Calculated properties

According to revPBE, Co2BaSbAsO8 (R3, rhombohedral) has a max. atomic spin moment m_s of 2.595 Bohr magnetons.

At the DFT-r2SCAN level, 2H-GaSb (remark: without LO-TO splitting) shows a highest phonon wavenumber at q = 0 (without LO–TO splitting) of 225 cm-1. Experimentally, GaSb (F-43m) has a highest zone-centre phonon of 226 cm⁻¹ (by Raman scattering, on a bulk sample).

At the DFT-PBE level, Si7C (Amm2, orthorhombic) ((001) biaxial strain, ε = -2.4%) shows a V/N of 17 Å^3/atom.

At the HSEsol level, HfRuSrBaO6 (F-43m, cubic) shows a theoretical band-gap energy of 0.0 eV.